- CuLaSb$_{2}$ (No. 129): r²SCAN+rVV10 volume 25 Å³ per atom
- Th3P4-type La$_{3}$Se$_{4}$: r²SCAN+rVV10 volume 27 Å³ per atom; vs experiment: volume = 26.45 Å³/atom (diffraction)